Computed values

We ran DFT (r2SCAN) on tetragonal CdSe<sub>2</sub>Sn (#129) and found that its density of states within about 0.2 eV of the Fermi level is 0.215 states/eV per atom.

When tetragonal Br<sub>5</sub>Cs<sub>3</sub>Na<sub>2</sub> (#139) is calculated with DFT (PBE), the electron effective mass is 0.41 m_e.

We ran rev-vdW-DF2 on trigonal Bi<sub>2</sub>GeSb<sub>2</sub>Te<sub>7</sub> (#164) (ε<sub>biax</sub> = +1% in the (0001) plane) and found that its energy relative to the unstrained cell is 1.180 meV/atom and its mean in-plane stress, positive in tension is 0.675 GPa.

When LiFePO4 (Pnma) (+1.5% uniaxial strain along [100]) is calculated with PET-OMat-S (machine-learned potential) (remark: not the ground state), the volume is 10.8 Å³/atom. Experimentally, unstrained LiFePO4 (Pnma) has a volume of 10.41 Å³/atom (293 K, diffraction).

We ran GFN1-xTB (tight binding) on rhombohedral C<sub>5</sub>Si<sub>4</sub>Sn (#160) and found that its lowest optical phonon at the zone centre (negative if imaginary) is 88.76 cm⁻¹.

When monoclinic Al<sub>5</sub>As<sub>8</sub>In<sub>3</sub> (#8) is calculated with PET-OMat-S (machine-learned potential), the volume is 25.6 Å³/atom.

When trigonal Al<sub>2</sub>GaNP<sub>2</sub> (#156) (under an applied pressure of 4.5 GPa) is calculated with DFT (PBE), the change in volume is -4.419 %.

When tetragonal BaMo<sub>2</sub>O<sub>6</sub>Sr (#123) (ε<sub>biax</sub> = +1% in the (110) plane) is calculated with DFT (PBEsol), the mean in-plane stress, positive in tension is 3.386 GPa.